Computed values

Cd2PbS2Se (P1) by DFT-HSE06 → calculated minimum direct band gap 1.881 eV
TeSe2 (C2, No. 5), -1.5% biaxial strain in the (010) plane by rev-vdW-DF2 → mean atomic volume 27.5 Å3/atom
AlB2N3 (Imm2, No. 44), at 10 GPa by PBEsol on HSE06 bands+SOC → orientation-averaged electron mobility at 300 K 703.2 cm2/V·s, hole mobility at 300 K averaged over x, y and z 154.7 cm2/V·s
nickel pyroarsenate (Ni2As2O7) (C2/m, No. 12), at 15 GPa by LDA+U → largest atomic spin magnetic moment 1.765 μB
Ti2Cr (Cmcm) by optB86b-vdW → DOS within ~0.2 eV of EF 1.411 states/eV per atom
Ba2Ca6Zn3Ag (I4mm, No. 107) by DFT-PBEsol → longitudinal sound velocity vl (polycrystalline) 3.493 km/s, transverse acoustic velocity vT in polycrystalline form 2.035 km/s, Debye temperature (elastic) 212.9 K
La2Ga2O2Se3S (Pmc2_1, No. 26) by DFT-PBEsol → direction-averaged optical dielectric constant 8.144, mean long-wavelength refractive index 2.854
LiCdBiF6 (P3) by SCAN+rVV10 → enthalpy of formation -2.67 eV/atom
germanium monoselenide (GeSe) (P3m1, No. 156) by rev-vdW-DF2 → mean atomic volume 25.9 Å3/atom; vs measured: GeSe (Pnma): volume = 22.57 Å³/atom (diffraction)
ZrCrN (P4/nmm, No. 129) by DFT-HSE06 → mean atomic volume 12.0 Å3/atom
ordered Sn0.5Ge0.5O (P4/nmm, No. 129), -1% uniaxial strain along [100] by HISS → calculated minimum direct band gap 2.971 eV
TiMoAuAl (Pmmm) by DFT-PBEsol → B0 182 GPa